First-principles data

AsPN2I4 in Cm by PBE+D3(BJ) -> formation energy -0.06 eV/atom
hexagonal GaInO₃, (0001)-plane biaxial strain: -1% by rev-vdW-DF2 (remark: doubtful) -> hole mass (harmonic mean over directions) 1.701 m_e
SiNiGe in P6₃/mmc by DFT (PBEsol) -> volume 13.7 Å³/atom
LiI in I4/mmm by DFT (LDA) -> volume 29.5 Å³/atom; vs observed: LiI (Fm-3m): volume = 27.00 Å³/atom (diffraction)